Simulation summary

WC predicts that SrMg2Ag3 (P6/mmm) has a calculated band gap of 0.00 eV. HSE12 predicts that Rb2PdHg2Cl8 (#12) ([010]–[001] shear strain: +2.25%) has a calculated band gap of 3.89 eV. HISS gives Zr4ZnGa (#97) a calculated band gap of 0.00 eV. rev-vdW-DF2 gives Sc6Bi2PS3 (#12) a calculated band gap of 0.00 eV. DFT-HSE06 gives cadmoselite (CdSe) (uniaxial strain ε = -1.5% along [11-20]) a calculated band gap of 1.52 eV. In the lab, unstrained CdSe (P63mc) shows a band gap of 1.7 eV (300 K). DFT-HSE06 gives Fr2WOCl5 (#107) (at p = 8 GPa) a calculated band gap of 0.00 eV. DD-PBE0 gives 1T-HfS2 (#164) (at p = 4 GPa) a calculated band gap of 1.15 eV. In the lab, HfS2 (CdI2-type layered hexagonal, P-3m1) at ambient pressure shows a band gap of 2.01 eV (single crystal, 300 K, optical absorption). HSE12s gives Ga2SnTe4 (C2/m) a calculated band gap of 0.00 eV.